Stillinger-Weber (force field) predicts that CdHgSSe (space group P3m1, #156) (-1.6% uniaxial strain along [0001]) has a lowest optical phonon frequency at Γ (imaginary shown as negative) of 65.03 cm^-1.
LDA predicts that Ge2As2Te5 (space group P-3m1) (P-3m1 order with 0% unlike pairs) (remark: doubtful: it includes the strain energy of another functional's geometry) has a total energy with respect to the P-3m1 configuration with 29% unlike-atom pairs of 20.66 meV per atom.
MACE-MPA-0 (machine-learned potential) predicts that Sn4S5Se3 (space group R3m, #160) has an arithmetic mean of the Voigt and Reuss shear moduli of 22.47 GPa, a Young's modulus E in the Hill approximation of 55.39 GPa, an elastic constant C11 of 69.13 GPa, an elastic constant C12 of 20.64 GPa, an elastic constant C13 of 14.80 GPa and an elastic constant C33 of 72.09 GPa.
PBE gives Cd2SnGeO6 (space group R3, #146) (on the lattice of Zn2SnGeO6) (remark: without LO-TO splitting) a highest phonon wavenumber at q = 0 (without LO–TO splitting) of 797 cm^-1.
PET-OMat-S (machine-learned potential) gives Ga3As2Sb (space group C222, #21) an E_form of -0.2 eV per atom.
PBE predicts that SnSiO4 (space group Cmmm) has an E_form of -1.9 eV per atom.
In experiments on HfO2 (phase not stated), the electronic permittivity is 4 (from refractive index squared) and the refractive index is 1.95 (infrared). PBEsol predicts that anatase HfO2 (space group I41/amd) has a lowest optical phonon frequency at Γ (imaginary shown as negative) of 116.6 cm^-1, a mean electronic dielectric constant ε∞ of 4.140, a direction-averaged n(0) of 2.035 and a ne − no of -0.025.
revPBE+D3(BJ) gives high tridymite (SiO2) (+1.5% shear strain between [1-100] and [11-20]) (remark: doubtful) a hole conductivity effective mass (directional harmonic mean) of 1.469 mₑ.
PET-OMat-S (machine-learned potential) predicts that Co6Ir (space group P-3m1, #164) has a bulk modulus K of 182 GPa.
PBE gives Hf2TiMoN4 (space group P4mm, #99) a lattice parameter a of 3.137 angstrom, a lattice constant c of 8.870 angstrom, a ρ of 10.59 g/cm^3 and an average nearest-neighbor distance of 2.126 angstrom.
MACE-MPA-0 (machine-learned potential) gives Ir4GeSi3 (space group Pm, #6) an E_form of -0.6 eV per atom.
In the lab, BaTiO3 (P4mm) shows a formation enthalpy of -1660 kJ/mol (298 K, Barin's thermochemical tables). r2SCAN gives BaTiO3 (space group Amm2, #38) (remark: doubtful: it includes the strain energy of another functional's geometry) an E_form of -3.4 eV per atom.